{"formula": "N2Se3O2", "sg": "C2/c", "xc": "rVV10", "lowest optical phonon at the zone centre (negative if imaginary) [cm⁻¹]": 43.13}
{"formula": "Ni5Al3", "sg": "Cmmm", "xc": "DFT-LDA", "lowest optical phonon at the zone centre (negative if imaginary) [cm⁻¹]": 130.0}
{"formula": "HfPt2S4Se2", "sg": "P-3m1", "xc": "r²SCAN+rVV10", "mean electron effective mass [m_e]": 0.62}
{"formula": "Ga2MoWO8F2", "sg": "P-4m2", "xc": "GGA-PBEsol", "static dielectric constant": 9.0}
{"formula": "orthorhombic BaSi2", "sg": "Pnma", "experimental value": "BaSi2 (orthorhombic, Pnma): highest zone-centre phonon = 486 cm⁻¹ (film, Raman microscopy)", "xc": "GGA-PBEsol", "remark": "without LO-TO splitting", "highest zone-center phonon frequency [cm-1]": 486}
{"formula": "Pd2CuIn", "sg": "P4/mmm", "xc": "HSE03", "calculated band gap [eV]": 0.00}
{"formula": "Ba2AgAuO4", "sg": "C2/m", "xc": "HSE06 hybrid DFT", "calculated band gap [eV]": 2.14}
{"formula": "TaNb2C3", "sg": "P-62c", "xc": "GGA-PBEsol", "density of states within about 0.4 eV of the Fermi level [states/eV per atom]": 0.601, "shear modulus (Hill average) [GPa]": 88.39, "Young's modulus (Hill average) [GPa]": 239.0, "highest zone-centre vibration of the computed cell [cm⁻¹]": 795.2, "Poisson's ratio (Hill average)": 0.352, "longitudinal speed of sound in a polycrystal [km/s]": 6.428}
{"formula": "Hf2ZrIr6Pt3", "sg": "C2/m", "xc": "DFT-LDA", "density of states within about 0.4 eV of the Fermi level [states/eV per atom]": 0.537}
{"formula": "ZrNbB4", "sg": "Pmmm", "case": "1 + 1 superlattice", "xc": "PBEsol+DMFT", "largest lasting moment of a d shell in the paramagnet [μB]": 0.077, "largest instantaneous moment of a d shell [μB]": 1.677, "mass enhancement of the quasiparticles": 1.048}
{"formula": "CdHgTeSe", "sg": "Cm", "xc": "PET-MAD-S 1.6 (machine-learned potential)", "remark": "without LO-TO splitting", "highest zone-center phonon frequency [cm-1]": 172}
{"formula": "Ru4Al3Si", "sg": "Pmmm", "xc": "r2SCAN meta-GGA", "density of states within about 0.2 eV of the Fermi level [states/eV per atom]": 0.640}
{"formula": "ZnTaPt2", "sg": "Pmm2", "xc": "r²SCAN-L", "density of states within about 0.2 eV of the Fermi level [states/eV per atom]": 0.574, "mean Fermi velocity [10⁵ m/s]": 4.733}
{"formula": "Ti2InAl", "sg": "I-4m2", "xc": "MACE-MPA-0 (machine-learned potential)", "shear modulus (Hill average) [GPa]": 54.58, "Young's modulus (Hill average) [GPa]": 139.6, "elastic constant C11 [GPa]": 149.4, "elastic constant C12 [GPa]": 114.2, "elastic constant C13 [GPa]": 61.24, "elastic constant C33 [GPa]": 177.0}
{"formula": "zincblende beryllium oxide", "case": "biaxial ε∥ = +2%, (110) plane", "experimental value": "unstrained BeO (hexagonal, P63mc): refractive index = 1.719 (293 K); unstrained BeO (wurtzite, P63mc): exciton binding energy = 175 meV", "xc": "HSE06+BSE", "binding energy of the lowest direct exciton [eV]": 0.605, "energy of the lowest bright exciton [eV]": 8.378, "refractive index at 589 nm with excitons": 1.827}
{"formula": "W2Mo2Ge3Si5", "sg": "P4mm", "xc": "SevenNet-l3i5 (machine-learned potential)", "formation energy [eV/atom]": -0.28}